| Crystal | Symmetry | System | Theory | Remark | Result | observed |
|---|---|---|---|---|---|---|
| CuZnGaSe3 | Cm | (010) surface, 5.9 Å film | HSE06 | - | mean distance to the closest neighbouring atom 2.373 angstrom; geometric slab thickness excluding atomic radii 4.434 angstrom; minimum atomic pair distance r_min 2.322 angstrom | - |
| Sn2PtS6 | R-3 | sheet, 1 layer | LDA | - | conduction band minimum below the vacuum level 4.8 eV | - |
| Mg2 Mn1 S8 Sc3 | R-3m | - | PBEsol | - | density of states within about 0.4 eV of the Fermi energy 0.158 states/eV per atom; degree of spin polarisation around E_F 79.43 %; highest spin magnetic moment among all atomic sites 3.611 μ_B | - |
| Ag2 S2 Se3 Sr2 Zr1 | C2/m | - | SevenNet-0+D3(BJ) (machine-learned potential) | - | K_0 57 GPa | - |
| Al5 Ga2 P7 | R3m | Se_P (site 5 of 7), 1 out of 21 | N12 | doubtful | net μ_spin per cell 0.139 μ_B; highest spin magnetic moment among all atomic sites 0.002 μ_B | - |
| Ir5 Mn1 | P2/m | - | PBEsol | - | net magnetization 0.3 μ_B/atom | - |
| (100) Nb1 Pd4 surface | I4/m | 15.6 Å thick layer | vdW-DF3-opt2 | doubtful: it includes the strain energy of another functional's geometry | specific surface energy 2.3 J/m^2 | - |
| Ba1 F1 Sb1 Se2 | P2_1/c | Rb_Ba, 1 out of 8 | rVV10 | - | theoretical width of the largest electronic gap close to E_F 0.887 eV; theoretical highest occupied to lowest unoccupied eigenvalue gap 0.000 eV | - |
| (11-20) C2 Ge1 Hf4 Si1 surface | P-6m2 | 6.5 Å thick layer | HSE06 | doubtful: the cell's symmetry or starting geometry may have kept it from a lower structure | density of states within about 0.2 eV of the Fermi energy 0.458 states/eV per atom | - |
| Au1 Ba2 Cl1 O2 | R-3m | v_O[0], supercell size: 42 atoms | B1WC | - | theoretical width of the largest electronic gap close to E_F 2.767 eV; theoretical highest occupied to lowest unoccupied eigenvalue gap 2.767 eV | - |
| (010) S2 Sn1 Sr1 surface | Pmn2_1 | 11.8 Å thick layer | r2SCAN | - | specific surface energy 0.4 J/m^2 | - |
| B1 Fe6 Ge1 Si1 | P-6 | - | PBEsol | - | speed of sound (shear waves, polycrystal) 3.533 km/s; Debye temperature derived from elastic moduli 533.7 K | - |
| Ga4 Mg1 O8 Zn1 | R3m | - | GW (G0W0 from HSE06) | - | theoretical width of the largest electronic gap close to E_F 4.943 eV; theoretical highest occupied to lowest unoccupied eigenvalue gap 4.943 eV | Ga4 Mg1 O8 Zn1 (alloy, Fd-3m): band gap = 4.75 eV (optical absorption) |
| Co1 Fe2 Ni2 | R-3m | - | PBEsol+DMFT | - | largest screened d-shell local moment in the paramagnetic phase 1.904 μ_B; largest instantaneous d-shell moment m_inst 2.432 μ_B | - |
| Cu1 O1 S1 Y1 | P4/nmm | - | DD-RSH-CAM | - | theoretical band-gap energy 3.4 eV | - |
| L12 Fe3Ga | - | - | r2SCAN+rVV10 | - | density of states within about 0.2 eV of the Fermi energy 0.391 states/eV per atom; average Fermi velocity 3.545 10⁵ m/s; degree of spin polarisation around E_F -43.55 %; highest spin magnetic moment among all atomic sites 2.587 μ_B | Fe3Ga (Fm-3m): ordered moment = 2.5 μB (for Fe) |
| (100) Al2 In3 P5 surface | C2/m | 16.2 Å thick layer | PET-MAD-S 1.6 (machine-learned potential) | - | specific surface energy 0.9 J/m^2 | - |
| Al1 S2 Sn1 | R-3m | v_Al[0], supercell size: 28 atoms | PBEsol | - | density of states within about 0.4 eV of the Fermi energy 0.107 states/eV per atom | - |
| (100) Cu1 Ge1 Si1 Ti1 surface | P4/nmm | 9.0 Å thick layer | PBEsol | - | work function Φ 4.6 eV | - |
| Br4 Cs3 F4 Rb1 | Amm2 | - | r2SCAN+D4 | doubtful | harmonic mean of the directional hole effective masses 2.657 mₑ | - |
| Ge1 I6 Mn2 | - | Mn_Ge[0] in a sheet, supercell size: 36 atoms | r2SCAN+rVV10 | not the ground state | net μ_spin per cell 45 μ_B; highest spin magnetic moment among all atomic sites 4.664 μ_B | - |
| Al1 Ca2 Sc2 Zn7 | P2_1 | dopant pair: middle | r2SCAN+rVV10 | doubtful | pair binding energy (negative = bound) -0.007 eV | - |
| In1 Mn1 Pd6 | P4/mmm | v_In[0], 32-atom supercell, referenced to the pure elements | HSE06 | doubtful: it includes the strain energy of another functional's geometry | E_f 3.5 eV | - |
| TaNi2Te2 | Pnma | - | rVV10 | - | E_form -0.3 eV per atom | - |